{"formula": "CuSn4As3", "sg": "P-6m2", "xc": "PBEsol", "formation energy [eV atom⁻¹]": 0.13}
{"formula": "sodium lanthanum ruthenium oxide (NaLaRu2O6)", "sg": "Amm2", "case": "+2% (001) biaxial strain", "xc": "PBE", "longest center-to-vertex distance in the O coordination polyhedron [Å]": 2.088, "out-of-plane strain normal to (001) [%]": -1.947}
{"formula": "NiAgCu2 intermetallic", "sg": "R3m", "xc": "PBE", "electronic density of states near the Fermi level (within about 0.2 eV) [states/eV per atom]": 0.547, "⟨vF⟩ [10⁵ m/s]": 5.306}
{"formula": "beta′-ZnAu", "observed": "a = 3.15 Å (β' cP2)", "xc": "PBEsol", "density [g/cm3]": 14.29, "mean nearest-neighbour distance [Å]": 2.706, "unit-cell edge length a [Å]": 3.124, "mean distance d_avg of the 8 nearest atoms from the Au site [Å]": 2.706}
{"formula": "Pt4GeSi", "sg": "P-6m2", "xc": "PBEsol", "remark": "doubtful: it includes the strain energy of another functional's geometry", "formation energy [eV atom⁻¹]": -0.34}
{"formula": "hcp zirconium", "observed": "volume = 23.28 Å³/atom (diffraction)", "xc": "LDA", "mean atomic volume [Å³/atom]": 21.8}
{"formula": "ordered Sr0.5Ca0.5Hf0.5Zr0.5O3", "sg": "F-43m", "case": "at 6 gigapascals", "xc": "r²SCAN", "electron band mass [m_e]": 0.50}
{"formula": "ReMoS2Se2", "sg": "P-6m2", "case": "-1.6% (0001) biaxial strain", "xc": "PBE+D3(BJ)", "out-of-plane strain normal to (0001) [%]": 1.029}
{"formula": "willemite-II Si3N4", "sg": "I-43d", "observed": "Si3N4 (amorphous): electron mass = 0.5 m_e (film, approximate value)", "xc": "GFN1-xTB (tight binding)", "electron band mass [m_e]": 0.76}
{"formula": "MgCuZnO3", "sg": "Cm", "case": "at 8 GPa", "xc": "PBEsol", "unit-cell edge length a [Å]": 11.12, "lattice parameter b [Å]": 3.570, "length of lattice vector c [Å]": 3.219, "density [g/cm3]": 5.488, "mean nearest-neighbour distance [Å]": 1.926, "mean distance d_avg of the 4 nearest atoms from the Cu site [Å]": 1.910}
{"formula": "ordered Ga0.25Al0.5In0.25N", "sg": "Pmm2", "xc": "PBE+D3(BJ)", "mean atomic volume [Å³/atom]": 12.7}
{"formula": "GeSiO4", "sg": "Cc", "xc": "PBE", "unit-cell edge length a [Å]": 5.132, "lattice parameter b [Å]": 8.873, "length of lattice vector c [Å]": 8.517, "density [g/cm3]": 2.822, "mean nearest-neighbour distance [Å]": 1.650, "conventional-cell β [°]": 91.50}